PBEsol predicts that PbSrHfSnO$_{6}$ (Pmmm) (external pressure of 9 GPa) has a calculated min. direct gap of 3.494 eV.
LDA predicts that hcp cadmium (external pressure of 2 GPa) has an atomic volume of 19.9 Å³ per atom. Experimentally, Cd (P63/mmc) at ambient pressure has a volume of 21.59 Å³/atom (diffraction).